First-principles data

| crystal | symmetry | method | volume at 300 K with vibrations by r2SCAN+U [Å³ per atom] | experimental value |
|---|---|---|---|---|
| orthorhombic TiCr2O5 | Cmcm, no. 63 | r2SCAN+U, at 300 K with vibrations | 11.15 | - |
| monoclinic VO2 (vanadium(IV) oxide) | C2, no. 5 | r2SCAN+U, at 300 K with vibrations | 11.45 | VO2 (P21/c): volume = 9.84 Å³/atom (diffraction) |
| BaMn2O4 | P21/m | r2SCAN+U, at 300 K with vibrations | 14.15 | - |
| triclinic Mn11Cu7O24 | P1, no. 1 | r2SCAN+U, at 300 K with vibrations | 10.58 | - |
| tetragonal VPbO3 | P4mm, no. 99 | r2SCAN+U, at 300 K with vibrations | 13.85 | volume = 13.49 Å³/atom (293 K, diffraction) |
| rhombohedral GaFeBi2O6 | R3, no. 146 | r2SCAN+U, at 300 K with vibrations | 12.52 | - |
| orthorhombic Ni2IO6 | Pnnm, no. 58 | r2SCAN+U, at 300 K with vibrations | 11.01 | - |
| monoclinic Ti3Cr5Li4O16 | P2/m, no. 10 | r2SCAN+U, at 300 K with vibrations | 10.33 | - |